Computed values

tetragonal dimanganese antimonide by PET-OMat-S (machine-learned potential) -> volume per atom 16.8 Å^3/atom [measured: volume 18.17 Å³/atom (diffraction)]
Li2Mg4PtNi (space group No. 166) by PET-OMat-S (machine-learned potential) -> volume per atom 16.2 Å^3/atom
zirconium silicate (ZrSiO4) (space group No. 216) by LAK -> volume per atom 23.4 Å^3/atom [measured: ZrSiO4 (I41/amd): volume 10.99 Å³/atom (diffraction)]
C1b MnPtSb by r2SCAN -> volume per atom 20.0 Å^3/atom [measured: volume 19.86 Å³/atom (diffraction)]
Hf2NbO6 (space group No. 164) by MACE-MPA-0 (machine-learned potential) -> volume per atom 10.8 Å^3/atom
PbGe7 (space group No. 25) by PET-MAD-S 1.6 (machine-learned potential) -> volume per atom 25.2 Å^3/atom
2H-zinc sulphide, uniaxial strain ∥ [11-20]: -3% by LDA -> volume per atom 18.8 Å^3/atom [measured: unstrained ZnS (P63mc): volume 19.81 Å³/atom (diffraction)]
monoclinic tungsten diphosphide, ε_biax = +2% in the (100) plane by PBEsol -> volume per atom 14.8 Å^3/atom [measured: unstrained WP2 (C2/m): volume 14.60 Å³/atom (diffraction)]
MoMg (space group No. 221) by PBEsol -> volume per atom 16.5 Å^3/atom
ZrWC2 (space group No. 166) by PET-MAD-S 1.6 (machine-learned potential) -> volume per atom 11.5 Å^3/atom
Ag2NiPtO4 (space group No. 7) by PBE+U -> volume per atom 13.6 Å^3/atom
Cd3Se2Te (space group No. 186) by PBEsol -> volume per atom 29.9 Å^3/atom